Compound; Symmetry; System; Method; Computed band gap [eV]; experiment
ordered CoGe₀.₅Si₀.₅; P4/mmm, tetragonal; using the Ru₂GeSi cell parameters; WC; 0.00; -
BaGa2O4; Cc; -; DFT-PBEsol; 3.04; -
Cs2Pb2Cl3Br3; Pmmm; -; HSE06@PBE; 2.10; CsPbBr1.5Cl1.5 (alloy, Pnma): band gap 2.6 eV (diffuse reflectance)
Cs₂AgInCl₆ double perovskite; -; [111] axis strained uniaxially by -1%; mBJ; 2.27; -
wurtzite MgTe; P6₃mc, hexagonal; -; DFT-PBEsol; 2.41; band gap 3.49 eV (β, wurtzite, direct)
GeSn5N8; I-4; -; DFT-PBE; 0.24; -
Zr₆CN₅; P2/m, monoclinic; [100] axis strained uniaxially by +2.4%; DFT-r2SCAN; 0.00; -
In₂Ga₃AlP₆; P3m1, trigonal; -; PBE0@PBE; 2.30; -
TiTaC₂; R3m, rhombohedral; biaxially strained by +1% in the (0001) plane; revPBE; 0.00; -
Hf2P3I3; Pm; -0.8% biaxial strain in the (001) plane; DFT (LDA); 0.00; -
ordered WNbSe₃.₅Te₀.₅; Pm, monoclinic; -; SCAN; 0.00; -
Tl2Zn3N2Te; P6/mmm; -; DFT (LDA); 0.00; -
Co₃Ni₃Cd₂C₂; Pmmm, orthorhombic; -; WC; 0.00; -
CuS; P42/mmc; -1.6% uniaxial strain along [100]; optB88-vdW; 0.00; -
Sb₂Te₃; R3̄m, rhombohedral; 4 GPa; PBE0; 0.31; Sb2Te3 (R-3m) at ambient pressure: band gap 0.3 eV (300 K)
inverse spinel Cd2SnO4; Imma; -; HSE06@PBE; 1.63; -
cubic perovskite CsCdBr₃; -; -; SCAN; 1.34; CsCdBr3 (P63/mmc): optical gap 4.1 eV (experimental value quoted from earlier work)
ordered Ga₀.₂Al₀.₈P; Cm, monoclinic; biaxially strained by +1% in the (001) plane; PBE0@PBE; 2.79; -
Ir₂Cu; I4/mmm, tetragonal; -; r²SCAN+rVV10; 0.00; -
ordered InGa₀.₅Al₀.₅S₃; P6̄m2, hexagonal; 1 GPa; HSE06@PBE; 1.37; -
ordered Al₀.₇₅Ga₀.₂₅P; P4̄3m, cubic; [001] axis strained uniaxially by +1.5%; DFT-PBEsol; 1.43; -
MoRe6Co; P-6m2; -; DFT-PBE; 0.00; -
Al₂NCl; P3m1, trigonal; -; DFT-HSE06; 0.00; -
CsCl-type CsI; -; 8 GPa; DFT-PBEsol; 3.46; CsI (Pm-3m) at ambient pressure: band gap 6.2 eV
ordered AlP₀.₂₅As₀.₅Sb₀.₂₅; Pm, monoclinic; -; DFT-HSE06; 1.41; -
BiGaS₂Te; Imm2, orthorhombic; -; PBE0; 2.35; -
ZnTe; F4̄3m, cubic; -; DFT-PBE; 1.10; band gap 2.26 eV
AlBN₂; Cm, monoclinic; 12 GPa; rev-vdW-DF2; 2.01; -
Li2BiNbO6; Amm2; +1.5% uniaxial strain along [010]; DFT-PBEsol; 0.16; -
GaAl₄BN₆; P3m1, trigonal; -; DFT-HSE06; 4.79; -
MgCdZnO₃; Cm, monoclinic; -; PBEsol+D3(BJ); 0.80; -
ordered Ba₀.₅Sr₀.₅HfO₃; P4/mmm, tetragonal; [010] axis strained uniaxially by +2%; DFT-r2SCAN; 4.13; -